Simulation summary

* MgNbRu₂ (P4/mmm): r²SCAN volume 15 A^3/atom
* LuHCl2 (P63/mmc): r2SCAN+rVV10 volume 18 A^3/atom
* C₇H₆O₄S₃ (P2₁/c): r2SCAN+rVV10 volume 12 A^3/atom
* CaSb₃O₄Br₃ (I4mm): r2SCAN+rVV10 volume 19 A^3/atom
* RbLi₂ScBr₆ (R3̄): r2SCAN+rVV10 volume 32 A^3/atom
* La₈Si₃Te₄S (R3̄m): r2SCAN+rVV10 volume 32 A^3/atom
* ScZr₂ (C2/c): r²SCAN volume 24 A^3/atom
* Tb2GeTaN5 (Cmc21): r²SCAN volume 12 A^3/atom
* Ni₃Sb (Pmmn): r²SCAN volume 13 A^3/atom [experiment: volume 13.02 Å³/atom (diffraction)]
* Sc₃In (Pmmn): r²SCAN volume 23 A^3/atom [experiment: Sc3In (P63/mmc): volume 23.13 Å³/atom (diffraction)]
* AuGe12Si16P3 (P1): r²SCAN volume 21 A^3/atom
* K₂Se₂ (P6̄2m): r2SCAN+rVV10 volume 34 A^3/atom